DFT results

[PBE0@PBE] cubic ordered Na0.25Li0.75H in Pm-3m: calculated band gap = 5.13 eV
[LDA] cubic AlAuCu in F-43m: calculated band gap = 0.00 eV
[LDA] trigonal CdPb2S3 in P-3m1: calculated band gap = 0.50 eV
[PW91] Ta3NbC4 in Pm-3m: calculated band gap = 0.00 eV
[HSE06@PBE] alpha-lithium gallate in R-3m: calculated band gap = 5.72 eV; vs experiment: LiGaO2 (Pna21): band gap 5.6 eV (powder, optical band gap)
[HSE06@PBE] cubic potassium selenide (K2Se) in Fm-3m, in the unit cell of K2S: calculated band gap = 3.32 eV
[HSE03] graphite (C) in P63/mmc, +1% biaxial strain in the (0001) plane, other dimensions held: calculated band gap = 0.00 eV; vs experiment: unstrained C (graphite, P63/mmc): band gap 0.0 eV (0 K)
[GGA-PBEsol] hexagonal CTiVW in P63mc: calculated band gap = 0.00 eV
[HSE06@PBE] zincblende gallium arsenide, uniaxial strain ε = +2.4% along [110]: calculated band gap = 0.89 eV; vs experiment: unstrained GaAs (F-43m): band gap 1.42 eV (300 K, bulk)
[GGA-PBE] rhombohedral C2MoNbTa in R3m: calculated band gap = 0.00 eV
[HSE06@PBE] fluorite-type strontium fluoride, (110) in-plane biaxial strain of -1.5%: calculated band gap = 9.17 eV
[r2SCAN+rVV10] tetragonal Co2Si2Zr in I4/mmm: calculated band gap = 0.00 eV
[vdW-DF-cx] delafossite AgInO2 in R-3m, +4.5% biaxial strain in the (0001) plane (remark: doubtful: the gap is so narrow that the bands may be crossed or inverted): calculated band gap = 0.10 eV; vs experiment: unstrained AgInO2 (α, delafossite, R-3m): band gap 1.92 eV
[HSE06@PBE] rutile tin dioxide in P42/mnm, at 12 gigapascals: calculated band gap = 3.38 eV; vs experiment: SnO2 (P42/mnm) at ambient pressure: band gap 3.5 eV (approximate)
[PBE+SOC] rhombohedral C2HfNb in R-3m, in the unit cell of HfZrC2: calculated band gap = 0.00 eV
[GGA-PBE] hexagonal niobium carbide (NbC) in P63/mmc, in the unit cell of NbN: calculated band gap = 0.00 eV; vs experiment: unstrained NbC (NaCl type, Fm-3m): band gap 0 eV (a metal, no gap)
[GGA-PBE] β-zirconium: calculated band gap = 0.00 eV; vs experiment: band gap 0 eV (β (bcc), metallic, no gap)
[PBE+D3(BJ)] otavite (cadmium carbonate): calculated band gap = 2.79 eV
[HSE06@PBE] rhombohedral IMg2P in R-3m: calculated band gap = 1.63 eV
[PW91+SOC] tetragonal ordered In0.5Ga0.5N in P-4m2: calculated band gap = 0.37 eV; vs experiment: In0.5Ga0.5N (alloy, wurtzite, P63mc): band gap 1.75 eV (film, 295 K, optical absorption)
[GW (G₀W₀@PBE)] B1 barium selenide, -3% [111] uniaxial strain, lateral dimensions fixed: calculated band gap = 2.93 eV; vs experiment: unstrained BaSe (Fm-3m): band gap 3.6 eV
[GGA-PBE] rocksalt strontium telluride: calculated band gap = 1.80 eV; vs experiment: smallest direct gap 3.6 eV (optical spectroscopy)
[PBE0@PBE] monoclinic ordered Zn0.75Cd0.25Se in Cm: calculated band gap = 2.75 eV; vs experiment: Zn0.75Cd0.25Se (alloy, F-43m): band gap 2.46 eV (film, 15 K, photoluminescence)
[r2SCAN+rVV10] tetragonal AlNaSi in P4/nmm, at 4 gigapascals: calculated band gap = 0.00 eV; vs experiment: AlNaSi (P4/nmm) at ambient pressure: band gap 0 eV (a metal, no gap)
[GW (G₀W₀@PBE)] alpha-aluminum fluoride: calculated band gap = 12.54 eV; vs experiment: band gap 11.0 eV (approximate value)
[HSE03] D019 trititanium aluminide, in the unit cell of Ti3Sn: calculated band gap = 0.00 eV; vs experiment: unstrained Ti3Al (P63/mmc): band gap 0 eV (metallic, no gap)
[GGA-PBEsol] HfNbB4 in Pmmm: calculated band gap = 0.00 eV
[PBE+D3(BJ)] tetragonal ordered Mg0.25Zn0.75Te in I-42m: calculated band gap = 1.52 eV; vs experiment: Mg0.25Zn0.75Te (alloy, F-43m): band gap 2.4 eV (UV-vis-NIR transmittance)
[GGA-PBEsol] tetragonal Mo2W in I4/mmm: calculated band gap = 0.00 eV
[r²SCAN] rocksalt sodium bromide, uniaxial strain ε = -2% along [001]: calculated band gap = 5.07 eV; vs experiment: unstrained NaBr (rock-salt, Fm-3m): band gap 7.5 eV (approximate)
[GGA-PBEsol] Al3PSb2 in Imm2: calculated band gap = 0.76 eV
[HSE06] rock-salt NaCl in Fm-3m, +1.5% biaxial strain in the (001) plane, other dimensions held: calculated band gap = 6.48 eV; vs experiment: unstrained NaCl (Fm-3m): band gap 9.0 eV